Simulation summary

Compound & Space group & Case & Method & Remark & Result & expt. \\
\hline
RuOsSe$_{4}$ & P2/m & v$_{Ru}^{×}$, vs. pure elements, 24 atoms/cell & DFT-HSE06 & doubtful: it includes the strain energy of another functional's geometry & E$_{form}$ 3.25 eV & - \\
Hf3TiS2Se6 & C2/m & sheet, 1 layer & DFT-r2SCAN & - & IP 5.80 eV & - \\
YRhP & I41md & - & HISS & - & D(E) averaged from about 0.4 eV below to about 0.4 eV above E$_{F}$ 0.356 states/eV per atom & - \\
PdAgSb$_{4}$ & P4/mmm & - & DFT-r2SCAN & - & average volume per atom 25.3 Å³/atom & - \\
Mg$_{3}$Zn$_{5}$O$_{8}$ & R3m & v$_{Zn}^{×}$ (site 4 of 5), vs. pure elements, 48 atoms/cell & DFT-r2SCAN & - & E$_{form}$ 6.09 eV & - \\
MnFe$_{7}$Pt$_{3}$Ni$_{3}$ & P4mm & - & DFT-r2SCAN & doubtful: the cell is unstable against strain in DFT & Voigt–Reuss–Hill shear modulus 80.58 GPa; Hill Young's modulus E$_{H}$ 211.2 GPa; c$_{11}$ 330.3 GPa; c$_{12}$ 81.90 GPa; c$_{13}$ 149.6 GPa; c$_{33}$ 252.7 GPa & - \\
V$_{2}$Si$_{2}$O$_{7}$ & C2/m & - & PBEsol+DMFT & - & maximum dynamically screened moment of a d shell in the paramagnetic state 1.970 Bohr magnetons; largest unscreened (instantaneous) d-shell local moment 2.140 Bohr magnetons & - \\
tetragonal bismuth oxychloride & - & ultrathin sheet, 1L & rev-vdW-DF2 & - & formation energy from the elements -1.40 eV atom⁻¹ & - \\
hafnium dodecaboride (HfB$_{12}$) & Fm$\bar{3}$m & (001) surface, d$_{slab}$ = 3.7 Å & DFT-PBEsol & - & D(E) averaged from about 0.2 eV below to about 0.2 eV above E$_{F}$ 0.474 states/eV per atom & - \\
TiNi3 & I4/mmm & (100) surface, 7.1 Å film & MEAM (force field) & - & surface energy 2.34 J/m2 & - \\
Hf$_{2}$ZrSnSe$_{8}$ & C2/m & - & r²SCAN+rVV10 & - & avg. distance from Se to its 3 NNs 2.691 angstrom & - \\
TlIn$_{3}$Sc$_{4}$O$_{8}$ & Pm & - & DFT-PBEsol & - & average volume per atom 16.8 Å³/atom & - \\
Ca$_{4}$PbTe$_{5}$(110) slab & I4/mmm & d$_{slab}$ = 9.5 Å & HISS & - & calculated band gap E$_{g}$ 1.83 eV & - \\
ScHf$_{3}$C$_{2}$S$_{2}$ & P3m1 & - & DFT-HSE06 & - & D(E) averaged from about 0.2 eV below to about 0.2 eV above E$_{F}$ 0.281 states/eV per atom & - \\
Fe$_{4}$Zn$_{3}$ & - & (001) slab, thickness ≈ 10 Å, indexed as {100} in the underlying cubic cell & DFT (LDA) & - & workfunction 4.10 eV & - \\
WGe2 & I4/mmm & Re substituting for W, 1 in 9 & DFT-r2SCAN & - & substitutional energy 0.19 eV & - \\
Mo$_{3}$VS$_{3}$Se$_{5}$ & P3m1 & Ti$_{Mo}$ (site 1 of 3), site fraction 1/9 & DFT-HSE06 & doubtful & total spin magnetic moment of the cell 4.761 Bohr magnetons & - \\
Ru11Rh3 & P3m1 & Cu substituting for Rh (site 2 of 3), 16.7% Cu & DFT-r2SCAN & doubtful: the differences between the cells may be largely numerical noise or rounding & D(E) averaged from about 0.4 eV below to about 0.4 eV above E$_{F}$ 0.904 states/eV per atom & - \\
WCo$_{3}$Al$_{2}$ & P4/mmm & - & DFT-PBEsol & - & formation energy from the elements -0.41 eV atom⁻¹ & - \\
VSb$_{2}$Se$_{4}$ & P$\bar{1}$ & W$_{V}$ (site 1 of 2), site fraction 1/4 & DFT-HSE06 & - & D(E) averaged from about 0.4 eV below to about 0.4 eV above E$_{F}$ 0.157 states/eV per atom; near-E$_{F}$ spin polarization 50.39 %; total spin magnetic moment of the cell 7 Bohr magnetons; highest spin magnetic moment among all atomic sites 2.677 Bohr magnetons & - \\
BaP₂SrZn & Cmc2₁ & - & DFT-r2SCAN & - & calculated E$_{g}$ (direct) 1.089 eV & - \\
CeSbTe & P4/nmm & - & DFT-PBEsol & - & cell parameter a 4.318 angstrom; unit-cell parameter c 9.051 angstrom; crystal density 7.666 g/cc; mean nearest-neighbor separation 3.129 angstrom; separation of the closest pair of atoms 3.053 angstrom & a = 4.37 Å (diffraction) \\
Cr$_{6}$FeCoB$_{4}$ & Amm2 & - & MACE-MPA-0 (machine-learned potential) & - & bulk modulus B 223 GPa & - \\
HfInSe2 & R3m & - & r²SCAN-L & - & D(E) averaged from about 0.2 eV below to about 0.2 eV above E$_{F}$ 0.421 states/eV per atom; average band velocity magnitude at E$_{F}$ 4.927 10⁵ m/s & - \\
Sc$_{8}$As$_{3}$Te$_{3}$Se & R$\bar{3}$m & v$_{Te}^{×}$, vs. pure elements, 30 atoms/cell & DFT-r2SCAN & - & E$_{form}$ 3.64 eV & - \\
Hf$_{3}$ZrO & P1 & P$_{O}$ (next to 5 Hf and 1 Zr), site fraction 1/6 & DFT-r2SCAN & - & cell parameter a 5.617 angstrom; length of lattice vector b 6.160 angstrom; unit-cell parameter c 6.154 angstrom; average nearest-neighbor distance at the 6-coordinate dopant site 2.471 angstrom; change in cell volume per atom 2.939 % & - \\
HgSb2 & I41/amd & (110) surface, 6.2 Å film & rMS-RPBEl & doubtful: it includes the strain energy of another functional's geometry & surface energy 0.47 J/m2 & - \\
yttrium tetraboride (YB$_{4}$) & P4/mbm & - & DFT-PBEsol & - & D(E) averaged from about 0.4 eV below to about 0.4 eV above E$_{F}$ 0.116 states/eV per atom & - \\
aluminum sulfide (Al$_{2}$S$_{3}$) & C2/m & (100) surface, d$_{slab}$ = 22.3 Å & DFT-HSE06 & - & calculated band gap E$_{g}$ 2.66 eV & bulk Al2S3 (wurtzite): band gap 4.1 eV (298 K) \\
UO$_{2}$Cl & - & ultrathin sheet & DFT-r2SCAN & - & IP 6.27 eV & - \\
BaZnGe(11$\bar{2}$0) slab & P6$_{3}$/mmc & d$_{slab}$ = 8.8 Å & PBEsol+D3(BJ) & - & IP 3.00 eV & - \\
YCoAl2 & Cmcm & (001) surface, 10.5 Å film & DFT-PBEsol & - & D(E) averaged from about 0.2 eV below to about 0.2 eV above E$_{F}$ 0.598 states/eV per atom & - \\